First-principles data

| formula | space group | system | functional | remark | result | measured |
|---|---|---|---|---|---|---|
| TiHf2NbO8 | Cmmm | (010) face, 10.2 Å thick film | HSE | - | magnetization M 0.03 μB per atom | - |
| In2Ga3P2Sb3 | Cm | neutral Ga-on-In antisite (next to 2 P and 2 Sb), 30-atom cell | TPSSh | - | calculated largest energy gap near the Fermi level 0.544 eV; calculated electronic gap between occupied and empty levels 0.544 eV | - |
| Al8P5Sb3 | Amm2 | neutral P vacancy (site 1 of 4), 32-atom cell | r²SCAN | - | total magnetization of the cell 1 Bohr magnetons; largest atomic spin magnetic moment 0.115 Bohr magnetons | - |
| Ba5Al6 | P-6m2 | - | GGA-PBEsol | - | density of states within about 0.4 eV of the Fermi energy 0.683 states/eV per atom | - |
| Mg3S2Se | Immm | (100) face, 3.7 Å thick film | HSE | - | ionization potential 6.10 eV | - |
| MnBi2GeS6 | R3 | Mg at the Bi position (MgBi) (site 1 of 2), 1 out of 6 | r²SCAN | not the ground state; doubtful: the moment doesn't fit the electron count, so bands are partly filled on this k-mesh | total magnetization of the cell 10.25 Bohr magnetons; largest atomic spin magnetic moment 4.117 Bohr magnetons | - |
| YPd6Al | P4/mmm | neutral H at an interstitial site (H_i), 32-atom simulation cell | GGA-PBEsol | - | density of states within about 0.4 eV of the Fermi energy 0.602 states/eV per atom | - |
| Pd6AuCu2Sn3 | Pmmm | neutral Cu antisite on the Sn site (CuSn) (next to 2 Au, 2 Cu and 8 Pd), 24-atom simulation cell | r²SCAN | - | mean outward relaxation of the nearest neighbours around the defect -0.047 angstrom; largest displacement magnitude among host-lattice atoms 0.202 angstrom | - |
| Cd2GeAs4 | Pnma | Al substituting for Ge, 1 in 4 | GGA-PBEsol | - | substitutional energy -0.26 eV | - |
| BaSr3O3 | R3m | - | SCAN | doubtful: it includes the strain energy of another functional's geometry | alloy formation enthalpy from the P-43m parent compounds Ba4O3 and Sr4O3 9.272 meV atom⁻¹ | - |
| Sc2Ga3AlN6 | Cmmm | (010) surface, 19.2 Å film | HSE | - | electron affinity 2.74 eV | - |
| MgLaCuGa2 | I-4m2 | (100) surface, 4.3 Å film | WC | doubtful: it includes the strain energy of another functional's geometry | surface energy per unit area 1.24 J m-2 | - |
| Ba2SrPd4Sn3 | P-4m2 | neutral missing Ba atom (VBa), 30-atom simulation cell | vdW-DF2 | - | density of states within about 0.4 eV of the Fermi energy 0.570 states/eV per atom | - |
| ZrPdIn5 | P4/mmm | Pt substituting for Pd, 1 in 4 | BEEF-vdW | - | density of states within about 0.4 eV of the Fermi energy 0.522 states/eV per atom | - |
| Ti2NbSn | P4/mmm | neutral missing Sn atom (VSn), relative to the pure elements, supercell of 32 atoms | r²SCAN | - | E_form 4.16 eV | - |
| LaPdGe2 | Cmcm | - | HSE | - | volume 21.0 Å³ per atom | - |
| CoNi2Zn | R-3m | (11-20) face, 5.0 Å thick film | MACE-MPA-0 (machine-learned potential) | - | surface energy per unit area 1.98 J m-2 | - |
| CuAlSSe | I212121 | Zn at the Al position (ZnAl), dopant: Zn, 12.5% | HSE | - | calculated largest energy gap near the Fermi level 2.552 eV; calculated electronic gap between occupied and empty levels 0.000 eV | - |
| ordered Sr0.5Ca0.5ZnSi | P-3m1 | (11-20) face, 8.4 Å thick film | HSE | - | ionization potential 3.75 eV | - |
| LiZnCl3 | C2/m | 2D sheet, 2 monolayers | optPBE-vdW | - | electron affinity 3.48 eV | - |
| ordered Mg0.2Hg0.4Zn0.4S | R3m | neutral Mg antisite on the Zn site (MgZn) (site 2 of 2), 30-atom simulation cell | HSE | - | calculated largest energy gap near the Fermi level 1.770 eV; calculated electronic gap between occupied and empty levels 1.770 eV | - |
| ZrTi2N4 | Cmcm | Ga at the Ti position (GaTi), 1 out of 12 | r²SCAN+rVV10 | - | density of states within about 0.4 eV of the Fermi energy 0.126 states/eV per atom | - |
| Sc3Ir2Ga4 | C2/m | (110) face, 7.8 Å thick film | HSE | - | density of states within about 0.2 eV of the Fermi energy 0.472 states/eV per atom | - |
| Pb5SnSe4S2 | P2/m | - | PET-OMat-S (machine-learned potential) | - | bulk modulus 48 GPa | - |
| Cr2O3 | Immm | (010) surface, 3.9 Å film | GGA-PBEsol | not the ground state | largest atomic spin magnetic moment 2.835 Bohr magnetons | - |
| GaAlBN3 | Cc | neutral missing Al atom (VAl), relative to the pure elements, supercell of 36 atoms | HSE | - | E_form 8.46 eV | - |
| CaYCu2Ge2 | P-3m1 | - | r²SCAN+SOC | - | density of states within about 0.4 eV of the Fermi energy 0.468 states/eV per atom | - |
| ordered CaCd0.25Hg0.75Ge | I-42m | - | LAK | doubtful: it includes the strain energy of another functional's geometry | alloy formation enthalpy from the P4/nmm parent compounds CaHgGe and CaCdGe 1.365 meV atom⁻¹ | - |
| AlGa3N2PSb | Imm2 | - | GGA-PBEsol | - | density of states within about 0.4 eV of the Fermi energy 0.162 states/eV per atom; alloy formation enthalpy from the Amm2 parent compounds Ga4N2PSb and Al4N2PSb 5.838 meV atom⁻¹ | - |
| barium indium oxide (Ba2In2O5) | P4/mmm | - | mBJ | - | calculated largest energy gap near the Fermi level 1.921 eV; calculated electronic gap between occupied and empty levels 1.921 eV | Ba2In2O5 (Ima2): optical gap = 2.94 eV (at an unstated temperature, by diffuse reflectance spectroscopy, on a polycrystal) |
| K3Cl2I | P-3m1 | (11-20) face, 11.4 Å thick film | r²SCAN+D3(BJ) | - | electron affinity 1.14 eV | - |
| Sr2Ag2In | C2/c | (010) surface, 6.1 Å film | HSE | doubtful | density of states within about 0.2 eV of the Fermi energy 0.494 states/eV per atom | - |